Simulation summary

1. KNaGe2As2 (P3m1), (11-20) surface, 5.7 Å film: GGA-PBEsol calculated band gap E_g 0.77 eV
2. Ca2TiPt3Si4 (C222): r2SCAN+rVV10 density of electronic states g(E) within roughly 0.4 eV on either side of the Fermi level 0.446 states/eV per atom
3. (100) TaPd surface (P4/nmm), 6.6 Å film: r2SCAN+SOC density of electronic states g(E) within roughly 0.2 eV on either side of the Fermi level 1.156 states/eV per atom
4. SrCaAu3Ag (C2): PET-OMat-S (machine-learned potential) ΔH_f -0.63 eV per atom
5. Nb4ZnSi (P4/mcc): PET-OMAD-S (machine-learned potential) elastic constant C44 104.5 GPa, ν_VRH 0.296, longitudinal wave velocity of the polycrystalline aggregate 5.758 km/s, transverse wave speed c_T in a polycrystalline solid 3.100 km/s, Debye temperature from elastic wave velocities 407.7 K
6. Ti2VSn, (110) film, about 12 Å thick (on the ordered crystal's own axes), with Pb for the outermost Sn: r²SCAN (remark: doubtful: the cells may be in different spin or electronic states, so their differences needn't come from the stated change) density of electronic states g(E) within roughly 0.2 eV on either side of the Fermi level 0.644 states/eV per atom
7. TaW3, (010) film, about 9 Å thick ({110} on the underlying cubic axes), with Nb for the outermost Ta: GGA-PBEsol density of electronic states g(E) within roughly 0.2 eV on either side of the Fermi level 0.669 states/eV per atom
8. La2Sc2Sb2P (I4/mmm), (100) surface, 12.0 Å film: PET-OMat-S (machine-learned potential) surface energy per unit area 0.64 J m-2
9. PdPtGe (P6_3mc), neutral palladium monovacancy (V_Pd), 36-atom cell: r²SCAN mean outward displacement of first-shell atoms from the defect site -0.033 angstrom, maximum host-atom displacement 0.124 angstrom
10. (010) MgAgInSe3 surface (Cm), 6.4 Å film: optB88-vdW electron affinity 4.28 eV
11. Sc2O2ClBr (Pmm2): GW (G₀W₀@r2SCAN) calculated band gap E_g 6.53 eV
12. Ni6Zn2C (Fm-3m), silver on the zinc site (Ag_Zn), 1 in 8: OFR2 (remark: doubtful) density of electronic states g(E) within roughly 0.4 eV on either side of the Fermi level 0.653 states/eV per atom
13. CoAl6Si2 (P31m), Ge substituting for Si, 1 in 12: GGA-PBEsol density of electronic states g(E) within roughly 0.4 eV on either side of the Fermi level 0.265 states/eV per atom
14. SnSi5 (Cmc21), neutral Sn interstitial, 36-atom cell, Sn-rich: r²SCAN defect formation enthalpy ΔH_f 1.68 eV
15. Ca2LaZn3 (P4/mmm): HSE12s density of electronic states g(E) within roughly 0.2 eV on either side of the Fermi level 0.686 states/eV per atom
16. (010) BiSb3Te6 surface (P2_1/m), 6.4 Å film: HSE06 (remark: doubtful) calculated smallest direct gap 0.443 eV [lab value: bulk BiSb3Te6 (alloy, R-3m): band gap = 0.17 eV (FTIR absorption edge)]
17. Fe2P-type Pd2Ge, bismuth on the germanium site (Bi_Ge) (site 1 of 2), 11.1% Bi: GGA-PBEsol (remark: doubtful: it relaxed to a cell whose proportions differ from the given one's by over 8%) density of electronic states g(E) within roughly 0.4 eV on either side of the Fermi level 0.233 states/eV per atom
18. PtGeTe (Pca2_1): HSE06 (remark: doubtful: it includes the strain energy of another functional's geometry) ΔH_f -0.59 eV per atom
19. NbNi9Si2 (P4/mmm), germanium on the silicon site (Ge_Si), 1 in 8: PET-OMat-S (machine-learned potential) substitution energy E_sub 0.63 eV
20. stannite-type Cu2HgSnTe4, sulfur on the tellurium site (S_Te), 1 in 16: PET-MAD-S 1.6 (machine-learned potential) substitution energy E_sub -0.18 eV
21. TiBi2 (Fddd), (100) surface, 7.2 Å film: r2SCAN+SOC density of electronic states g(E) within roughly 0.2 eV on either side of the Fermi level 0.740 states/eV per atom
22. (010) RbLiCdS2 surface (C2/m), 6.3 Å film: HISS calculated band gap E_g 2.49 eV
23. MoOBr3Cl (P1): LDA calculated band gap E_g 0.61 eV
24. Mg2Ni3Si Laves phase, neutral magnesium monovacancy (V_Mg), 24-atom cell: HSE06 density of electronic states g(E) within roughly 0.4 eV on either side of the Fermi level 0.328 states/eV per atom